SnGePb3 (Cm) by PBEsol → formation energy 0.27 eV per atom
WS2 (P63/mmc), +3% biaxial strain in the (0001) plane by GFN1-xTB (tight binding) → energy relative to the unstrained cell 21.55 meV/atom, mean in-plane stress, positive in tension 6.444 GPa
GaAl₂AsSb₂ (Imm2), at 6 GPa by PET-OMat-S (machine-learned potential) → volume 25.4 Å³ per atom
LuSiGeNbO8 (I-4m2) by MACE-MPA-0 (machine-learned potential) → volume 11.6 Å³ per atom
antifluorite diberyllium carbide by PBE → volume 6.8 Å³ per atom [experimental value: volume = 6.77 Å³/atom (diffraction)]
ordered Ga₀.₇₅In₀.₂₅N (Pm-3m) by WC → calculated band gap 0.00 eV [experimental value: Ga0.75In0.25N (alloy, P63mc): band gap = 2.55 eV (film, 105 nm, 295 K, optical transmission)]
Ir3O8 (Cmmm) by PBE → volume 11.5 Å³ per atom
In₇AlN₃Sb₅ (P3m1) by PET-OMat-S (machine-learned potential) → lowest optical phonon at the zone centre (negative if imaginary) -208.3 cm⁻¹
HgBrI (P-4m2), on the lattice of HgClI by PBE+D3(BJ) → calculated band gap 0.78 eV [experimental value: unstrained HgBrI (alloy, Cmc21): band gap = 2.7 eV (approximate absorption edge from UV-vis diffuse reflectance)]
Sr2LaTaAs4 (C2/m) by PBE → formation energy -0.97 eV per atom
Al₄NPAs₂ (R3m), at 9 GPa by B3LYP → calculated smallest direct gap 1.032 eV
NaCl (Fm-3m), on the lattice of NaBr by PBE → mean electronic relative permittivity 2.349, long-wavelength refractive index (mean over directions) 1.533, birefringence (extraordinary less ordinary index) 0.000 [experimental value: unstrained NaCl (NaCl structure, Fm-3m): electronic permittivity = 2.25 (square of refractive index); unstrained NaCl (phase not stated): refractive index = 1.544 (at 530 nm, 298 K, wavelength approximate)]
zirconium(IV) oxide (ZrO₂) (I4₁/amd), on the lattice of TiO2 by LDA (remark: doubtful) → hole mass (harmonic mean over directions) 0.927 m_e
ordered Hf₀.₅Ti₀.₅Mo₀.₅W₀.₅O₄ (Pmmm) by PBE → volume 11.7 Å³ per atom
YAgO₂ (P-6m2), started as P3m1 by PBE (remark: doubtful) → density of states within about 0.2 eV of the Fermi level 0.112 states/eV per atom
ordered WS₀.₅Se₁.₅, 2D sheet by LDA (remark: doubtful) → electron affinity 4.12 eV
ordered Ba₀.₅Sr₀.₅F₂ (Imma) by SevenNet-0+D3(BJ) (machine-learned potential) → bulk modulus 60 GPa
LaNiIn₂ (Cmmm), +2.25% shear strain between [001] and [100] by PET-OMat-S (machine-learned potential) → energy relative to the unstrained cell 1.021 meV/atom, shear stress 0.590 GPa
RuCuAl₆ (P-6m2) by PET-OMat-S (machine-learned potential) → bulk modulus 112 GPa
YSc₃InN₅ (Cm), +1.2% uniaxial strain along [010] by LDA → volume 11.9 Å³ per atom
Ba₂SrTi₃O₉ (Amm2), -1.2% biaxial strain in the (001) plane by MACE-MPA-0+D3(BJ) (machine-learned potential) → energy relative to the unstrained cell 4.141 meV/atom, mean in-plane stress, positive in tension -4.448 GPa
wurtzite CdS (P63mc), +1.5% biaxial strain in the (0001) plane by PBE (remark: without LO-TO splitting) → highest zone-center phonon frequency 275 cm⁻¹ [experimental value: CdS (F-43m): highest zone-centre phonon = 246 cm⁻¹ (film, 4.1 nm, 100 K, in situ resonant Raman)]
CoMn3Te4 (P-3m1) by PBE (remark: not the ground state) → formation energy -0.04 eV per atom
ordered AgGa₀.₅Al₀.₅O₂ (C2/m), at 20 GPa by PBEsol → longest distance from O to its first shell of neighbours 1.949 Å, change in volume -9.964 %